Calculated properties

compound	space group	case	theory	volume [Å^3/atom]	lab value
Li2MgSiS4	I-4	+1% biaxial strain parallel to (001)	GGA-PBEsol	20.1	-
TaO2	P-3m1	-	r²SCAN+D3(BJ)	12.5	TaO2 (I41/a): volume = 11.31 Å³/atom (diffraction)
CsCl-type CoGa	-	+1.5% biaxial strain parallel to (111)	HSE	11.7	unstrained CoGa (Pm-3m): volume = 11.98 Å³/atom (diffraction)
ordered Cd0.4Hg0.6Te	R3m	-	GGA-PBEsol	34.5	-
Hf2IrSi2	C2/m	-	MACE-MPA-0 (machine-learned potential)	16.5	-
Fe2AgGa3	P4/mmm	-	optPBE-vdW	14.0	-
FeS2I	C2/m	+1.5% biaxial strain parallel to (001)	GGA-PBEsol	19.8	-
PtLi7	Fm-3m	+2% biaxial strain parallel to (001)	LDA	14.7	-
B2 PdAl	Pm-3m	+1% strain applied along the [111] axis	r²SCAN+rVV10	14.2	-
La4SbP2S	P2/m	-	r²SCAN+SOC	29.2	-
TiTa2NbO8	C222	-	r²SCAN	11.8	-
Pb3Cd2Te5	R-3m	-	PET-OMat-S (machine-learned potential)	32.7	-
WTi2SiC4	P3m1	-	r²SCAN	12.4	-
ordered Ge0.5Si0.5O2	P-42_1m	-	GGA-PBEsol	8.7	-
Hf3Fe4Ga	R-3m	-	vdW-DF2	15.4	-
thiourea (CH4N2S) phase VI	Pnma	at 3 GPa	r²SCAN+D3(BJ)	9.0	-
CrRu2MoN4	P3m1	-	GGA-PBEsol	9.3	-
Cs3RhO4	I4/mmm	-	MACE-MPA-0 (machine-learned potential)	24.2	-
sulvanite Cu3NbS4	P-43m	-	GGA-PBEsol	20.1	volume = 20.80 Å³/atom (294 K, diffraction)
WCo	Pmma	-	PET-OMat-S (machine-learned potential)	13.2	-
Rb2SiH6	Fm-3m	-2% biaxial strain parallel to (111)	r²SCAN	14.4	-
C8H8Fe2N8O4S2	P-1	-	rVV10	12.3	volume = 12.20 Å³/atom (183 K, diffraction)
VMoB3	Amm2	Amm2-ordered, unlike-pair fraction 56%	r²SCAN	8.8	-
SnSi4O9	C2	at 1.5 GPa	PET-OMAD-S (machine-learned potential)	11.0	-